WC run on Ba4Pt2AuZn (P-6m2, No. 187), +0.8% isotropic strain within the (11-20) plane finished: mean atomic volume = 36.0 Å^3/atom
vdW-DF2 run on CrB-type manganese monoboride, +0.8% isotropic strain within the (010) plane finished: net magnetic moment μ = 0.76 μB per atom [experiment: unstrained MnB (Cmcm): saturation moment per atom 0.77 μB (10 K, vibrating-sample magnetometry)]